First-principles data

compound  space group  system  method  remark  net spin moment [μ_B/atom]  observed
VPtSSe3  P3m1, trigonal  -1.5% biaxial strain in the (0001) plane  DFT-PBE  -  0.20  -
VZrS2Se2  P-3m1, trigonal  +3% biaxial strain in the (0001) plane, other dimensions held  PBE+D3(BJ)  -  0.19  -
Cr2OSeI2  Pmm2, orthorhombic  on the lattice of Cr2OSI2  rev-vdW-DF2  -  1.00  -
FePt  Pm-3m  -  DFT-PBEsol  not the ground state  1.70  FePt (P4/mmm): net moment 1.7 μB/atom
rutile NiF2  P42/mnm  -  PBE0  -  0.00  -
EuGa2S2Se2  Pm  -1.5% biaxial strain in the (001) plane  DFT-PBE  -  1.00  -
ordered TiCl1.5Br1.5  -  two-dimensional crystal, +2% biaxial strain in its plane  DFT-HSE06  -  0.25  -
Ni3Zn5O8  P3m1, trigonal  -  PBE+U  -  0.38  -
WCo  Pm-3m, cubic  -  WC  -  0.00  -
WCr3O8  Cmmm, orthorhombic  +1.6% biaxial strain in the (001) plane, other dimensions held  DFT-PBE  -  0.67  -
L21 MnRu2Si  -  -  DFT-PBE  -  0.75  -
TiTa2MoCo8  P3m1  -  DFT-PBEsol  -  0.29  -
tetrairon nitride  Pm-3m, cubic  spins ferromagnetic  WC  -  1.57  Fe4N (Pm-3m): saturation moment per atom 1.8 μB (approximate, magnetometer)
NdMn2Si2  I4/mmm, tetragonal  +1.5% uniaxial strain along [110]  DFT-PBEsol  -  1.32  unstrained NdMn2Si2 (ThCr2Si2 type, I4/mmm): saturation moment per atom 1.03 μB (powder, 4.2 K, at 20 kOe, Faraday method)
Pb2TiRuO6  Fm-3m, cubic  on the lattice of Ba2TiRuO6  DFT-r2SCAN  -  0.20  -
CaCoMnO4  Pnma, orthorhombic  -  PBE+U  -  0.00  -